* monoclinic ordered MgSiAs₁.₅P₀.₅ (C2, #5): r2SCAN calculated minimum vertical gap between the valence and conduction bands 1.53 eV
* ZrO2 (P42/nmc): r2SCAN rigidity modulus 71 GPa, tensile modulus 188 GPa [lab value: Young's modulus 207 GPa (tetragonal, ceramic); ZrO2 (monoclinic, P21/c): shear modulus 97 GPa (polycrystal, extrapolated to zero porosity)]
* hexagonal Ta₅Ir₃₁Pd₄ (P6̄m2, #187): r2SCAN cell volume per atom 15 Å³ per atom
* double perovskite strontium zinc tungstate (P2₁/c, #14), ion: Mn2+: a hybrid's calculation of manganese's light (HSE06 ΔSCF on r2SCAN+U's structure, scaled to measurement) (remark: relaxed in a mixed state, so perhaps too high) luminescence energy of divalent manganese 1.44 eV